Calculated properties

With PBEsol, we obtain for Li<sub>2</sub>SiWO<sub>6</sub> [No. 83] a lowest optical-branch frequency at the BZ center (negative for an imaginary mode) of -189.6 cm⁻¹. With PBEsol, we obtain for BaCaTi<sub>2</sub>O<sub>6</sub> [No. 123] (+0.5% biaxial strain in the (001) plane) a lowest optical-branch frequency at the BZ center (negative for an imaginary mode) of -162.7 cm⁻¹. Calculations on Cd2SeTe [P3m1] (at 8 GPa) with bond-order (force field) yield a lowest optical-branch frequency at the BZ center (negative for an imaginary mode) of 61.61 cm⁻¹. With PBEsol, we obtain for rock-salt LiCl [Fm-3m] (+0.8% biaxial strain in the (110) plane) a lowest optical-branch frequency at the BZ center (negative for an imaginary mode) of 191.1 cm⁻¹, an average high-frequency dielectric constant of 3.066 and a n<sub>avg</sub> (long-wavelength limit, mean over directions) of 1.751. In experiments on unstrained LiCl (Fm-3m), the electronic permittivity is 2.78. In experiments on unstrained LiCl (NaCl type, Fm-3m), the refractive index is 1.662 (at 589 nm, 291 K). With SevenNet-l3i5 (machine-learned potential), we obtain for CoCu [No. 65] a lowest optical-branch frequency at the BZ center (negative for an imaginary mode) of 113.8 cm⁻¹. With PET-OMat-S (machine-learned potential), we obtain for LaCu<sub>2</sub>In [No. 225] (-4.5% uniaxial strain along [111]) a lowest optical-branch frequency at the BZ center (negative for an imaginary mode) of 71.41 cm⁻¹. With PBEsol, we obtain for Li<sub>2</sub>MgPb [No. 225] a lowest optical-branch frequency at the BZ center (negative for an imaginary mode) of 143.3 cm⁻¹. Calculations on wurtzite InSb [P63mc] (+3% biaxial strain in the (11-20) plane) with LDA yield a lowest optical-branch frequency at the BZ center (negative for an imaginary mode) of 33.36 cm⁻¹.